Calculated properties

tetragonal URu2Si2 in I4/mmm by BEEF-vdW => a-axis lattice constant 4.174 Å, c-axis length 9.592 Å; vs expt.: a = 4.196, c = 9.745 Å (diffraction)
tetragonal LaB4 in P4/mbm by r2SCAN+D4 => a-axis lattice constant 7.299 Å, c-axis length 4.173 Å; vs expt.: a = 7.3, c = 4.17 Å (ThB4 type)
hexagonal La3CuGeSe7 in P63, on the r2SCAN+rVV10 structure by LC-ωPBE => calculated band gap 6.7 eV; vs expt.: band gap 2.0 eV (hexagonal, approximate value)
hexagonal BiTeCl in P63mc by rev-vdW-DF2 => average volume per atom 33 A^3/atom
wurtzite CdS in P63mc by DFT (LDA) (remark: without LO-TO splitting) => ω_max(Γ) 307 cm-1; vs expt.: CdS (F-43m): highest zone-centre phonon 246 cm⁻¹ (film, 4.1 nm, 100 K, in situ resonant Raman)
cubic PtAs2 in Pa-3 by LAK => a-axis lattice constant 6.091 Å; vs expt.: a = 5.967 Å (pyrite type, X-ray diffraction)
inverse spinel Fe2TiO4 in Imma by revPBE => m_spin(Fe) 3.29 μB; vs expt.: Fe2TiO4 (phase not stated): ordered moment 4.2 μB (for Fe, 4.2 K)
BiVO2(SeO3)2 in P21/c by MS2 => a-axis lattice constant 6.847 Å, b 7.122 Å, c-axis length 27.297 Å, lattice angle β 90.21 degrees
monoclinic CuNb3O8 in P21/c by optB86b-vdW => ΔHf -2.5 eV per atom
xenotime TbPO4 by RPBE (remark: 4f levels left out) => calculated band gap 5.8 eV
BaPd(IO3)4 in P1, on the r2SCAN structure by LC-ωPBE => calculated smallest direct band-gap energy Eg,dir 9.63 eV; vs expt.: band gap 1.97 eV (UV-vis diffuse reflectance)
sylvanite (AgAuTe4) by DFT-PBE => bulk modulus B0 27 GPa; vs expt.: bulk modulus 41.1 GPa (low-pressure monoclinic P2/c, single crystal, 300 K, high-pressure XRD)
Na2CdSnS4 in C2 by rev-vdW-DF2 => average volume per atom 27 A^3/atom
monoclinic NaVSi2O6 in C2/c by rev-vdW-DF2 => ΔHf -2.7 eV per atom
monoclinic TaCl4 in C2/m by rev-vdW-DF2 => calculated band gap 1.1 eV
Pb4FeSb6S14 in P21/c by vdW-DF3-opt2 => a-axis lattice constant 3.887 Å, b 19.152 Å, c-axis length 15.624 Å, lattice angle β 90.54 degrees